Comparing methods with experiment: volume

### Li5V(PO4)2F2 (P21/c)
| source | value | notes |
|---|---|---|
| r²SCAN+U | 9.84 Å³/atom | calculated |
| expt. | 9.89 Å³/atom | 150 K, diffraction |

### CsMo2O3(PO4)2 (P21/c)
| source | value | notes |
|---|---|---|
| r²SCAN+U | 15.67 Å³/atom | calculated |
| expt. | 15.27 Å³/atom | diffraction |

### (NH3OH)2C4O4N10·H2O (P21)
| source | value | notes |
|---|---|---|
| r²SCAN+rVV10 | 9.03 Å³/atom | calculated |
| expt. | 9.49 Å³/atom | 173 K, diffraction |

### C10H10N2 (Fdd2)
| source | value | notes |
|---|---|---|
| r²SCAN+rVV10 | 8.87 Å³/atom | calculated |
| expt. | 9.37 Å³/atom | 120 K, diffraction |
| expt. | 9.29 Å³/atom | 100 K, diffraction |

### CsCl-type TmAu (Pm-3m)
| source | value | notes |
|---|---|---|
| DFT-PBE | 22.41 Å³/atom | calculated |
| DFT (r2SCAN) | 21.82 Å³/atom | calculated |
| hybrid DFT (HSE06) | 22.13 Å³/atom | calculated |
| revPBE | 22.91 Å³/atom | calculated |
| PBE0 | 22.13 Å³/atom | calculated |
| expt. | 21.73 Å³/atom | diffraction |

### Li3AlH6 (R-3)
| source | value | notes |
|---|---|---|
| DFT (r2SCAN) | 8.66 Å³/atom | calculated |
| DFT-PBE | 8.77 Å³/atom | calculated |
| r²SCAN+rVV10 | 8.59 Å³/atom | calculated |
| hybrid DFT (HSE06) | 8.62 Å³/atom | calculated |
| DFT-PBEsol | 8.521 Å³/atom | calculated |
| expt. | 8.94 Å³/atom | diffraction |

### C2H6N10 (P-1)
| source | value | notes |
|---|---|---|
| r²SCAN+rVV10 | 9.21 Å³/atom | calculated |
| expt. | 9.70 Å³/atom | 150 K, diffraction |

### KBaB5O9 (P21/c)
| source | value | notes |
|---|---|---|
| hybrid DFT (HSE06) | 12.66 Å³/atom | calculated |
| DFT (r2SCAN) | 12.46 Å³/atom | calculated |
| DFT-PBEsol | 12.42 Å³/atom | calculated |
| DFT (LDA) | 11.76 Å³/atom | calculated |
| DFT-PBE | 12.98 Å³/atom | calculated |
| expt. | 12.29 Å³/atom | 296 K, diffraction |

### antiperovskite Mn3NiN
| source | value | notes |
|---|---|---|
| DFT (r2SCAN) | 11.68 Å³/atom | calculated |
| r²SCAN+rVV10 | 11.53 Å³/atom | calculated |
| expt. | 11.74 Å³/atom | diffraction |

### Na2Co2B12O21 (C2/c)
| source | value | notes |
|---|---|---|
| r²SCAN+U | 9.98 Å³/atom | calculated |
| expt. | 9.98 Å³/atom | 295 K, diffraction |

### RbSi (P-43n)
| source | value | notes |
|---|---|---|
| DFT (r2SCAN) | 35.11 Å³/atom | calculated |
| expt. | 34.66 Å³/atom | 293 K, diffraction |

### Li3AlMo2O6(AsO4)2 (P-1)
| source | value | notes |
|---|---|---|
| DFT-PBE | 11.6 Å³/atom | calculated |
| MACE-MPA-0 (machine-learned potential) | 11.77 Å³/atom | calculated |
| SevenNet-0+D3(BJ) (machine-learned potential) | 11.29 Å³/atom | calculated |
| DFT (r2SCAN) | 11.14 Å³/atom | calculated |
| expt. | 11.31 Å³/atom | 298 K, diffraction |